Formula; Symmetry; System; measured; Method; Remark; Calculated bandgap [eV]
W2Cr3Si; Amm2; -; -; HSE06; -; 0.0
MgZn2As2; P-3m1; -; -; PBEsol+D3(BJ); doubtful: the gap is so narrow that the bands may be crossed or inverted; 0.0
ZnHgPb2O6; R3; -; -; HSE06; -; 0.5
NaInS2; R-3m; -; band gap 2.3 eV; AM05; -; 1.8
ZrIrNiSi2; I-4m2; -; -; HISS; -; 0.0
ferroelectric NaNO2; -; -; optical gap 3.22 eV (77 K, optical absorption onset); MS-B86bl; -; 2.9
Si2GeSn; Fmm2; at a pressure of 2 GPa; -; mBJ; -; 0.4
LiAgB2Te4; I-4; -; -; HSE06; -; 2.1
BaO; P63/m; -; BaO (Fm-3m): band gap 4.2 eV (single crystal); PBEsol; -; 1.4
PbGa2Te4; Cccm; -; -; HSE06; -; 1.3
Cs2HfBr5I; I4mm; uniaxial ε_[110] = +2%, ε_⊥ = 0; -; HSE06; -; 3.8
Hf4S5Te3; Pm; +1.6% uniaxial strain parallel to [100]; -; rVV10; -; 0.0
Hf4AuGeN2; P-6m2; -; -; HSE06; -; 0.0
Rb2PdF3Cl; Amm2; +2.25% [001]/[010] shear strain; -; HSE06; -; 3.7
Cu3AsTe2Se2; C2; +1% uniaxial strain along [001]; -; PBEsol; -; 0.0
Sb2Se2Te; R3m; +0.5% uniaxial strain along [0001]; -; rev-vdW-DF2; -; 0.3